Computed values

Compound, Symmetry, Method, Volume per atom [Å³ per atom], expt.
Ba3Ga3N5, "C2/c, #15", r2SCAN meta-GGA, 17.4, "volume 17.38 Å³/atom (293 K, diffraction)"